Simulation summary

full-Heusler SnHgBa2 was studied in r2SCAN meta-GGA, where its ΔH_f equals -0.75 eV atom⁻¹.
Within r2SCAN meta-GGA, IrBaSiP3 (Cmcm, orthorhombic) is found to have a ΔH_f of -0.54 eV atom⁻¹.
Te3Cl2 (P2_1/c, monoclinic) was studied in r2SCAN+D4, where its ΔH_f equals -0.41 eV atom⁻¹. As measured, it has a formation enthalpy of -154 kJ/mol (298 K, e.m.f. of galvanic cells).
BiAlTe (R-3m) was studied in r2SCAN+rVV10, where its ΔH_f equals -0.24 eV atom⁻¹.
Within HSE06 hybrid DFT, BiLiS2 (Fd-3m, cubic) is found to have a ΔH_f of -0.77 eV atom⁻¹.
NbCs2O3F (Cm, monoclinic) was studied in r2SCAN+rVV10, where its ΔH_f equals -2.81 eV atom⁻¹.
Within r2SCAN+D3, BiI2Br (Pnma, orthorhombic) is found to have a ΔH_f of -0.58 eV atom⁻¹.
Within r2SCAN meta-GGA, filled skutterudite Os4CaSb12 (Im-3, cubic) is found to have a ΔH_f of -0.17 eV atom⁻¹.
Within r2SCAN+rVV10, Bi3Ni3Zr2Li (Imm2, orthorhombic) is found to have a ΔH_f of -0.50 eV atom⁻¹.
Within r2SCAN meta-GGA, ScGaO3 (C2/m) is found to have a ΔH_f of -2.97 eV atom⁻¹.
Al3Ni2Yb (P6/mmm, hexagonal) was studied in r2SCAN meta-GGA, where its ΔH_f equals -0.57 eV atom⁻¹.
Within r2SCAN+rVV10, GaS (C2/m, monoclinic) is found to have a ΔH_f of -0.70 eV atom⁻¹. When GaS (P63/mmc) is measured, the formation enthalpy is -210 kJ/mol (298 K, thermochemical tables).
Within r2SCAN+D4, BiBrCl2 (Immm) is found to have a ΔH_f of -1.03 eV atom⁻¹.
ZrSrN2 (P4/nmm, tetragonal) was studied in r2SCAN meta-GGA, where its ΔH_f equals -1.56 eV atom⁻¹.
NbTiLuO6 (Imm2, orthorhombic) was studied in HSE06 hybrid DFT, where its ΔH_f equals -2.94 eV atom⁻¹.
ZrO2SCl4 (P-1, triclinic) was studied in r2SCAN+rVV10, where its ΔH_f equals -1.75 eV atom⁻¹.
Within r2SCAN meta-GGA, Al4DyLa (F-43m, cubic) is found to have a ΔH_f of -0.54 eV atom⁻¹.
Within r2SCAN+rVV10, TlInCl2 (R-3m) is found to have a ΔH_f of -1.04 eV atom⁻¹.
La2TeI2 (R-3m, rhombohedral) was studied in r2SCAN+rVV10, where its ΔH_f equals -1.73 eV atom⁻¹.
Within r2SCAN meta-GGA, CsYCN2F2 (P4/nmm, tetragonal) is found to have a ΔH_f of -2.19 eV atom⁻¹.
Within r2SCAN meta-GGA, BiPdLa (P6_3mc, hexagonal) is found to have a ΔH_f of -1.05 eV atom⁻¹.
GaGe3As (R-3m) was studied in r2SCAN+D4, where its ΔH_f equals -0.13 eV atom⁻¹.
hexagonal In2ZnS4 (P6_3mc, hexagonal) was studied in HSE06+D3, where its ΔH_f equals -0.72 eV atom⁻¹.
CaO2 (C2/c) was studied in r2SCAN meta-GGA, where its ΔH_f equals -2.16 eV atom⁻¹. Experiment gives CaO2 (I4/mmm) a formation enthalpy of -661 kJ/mol (298 K).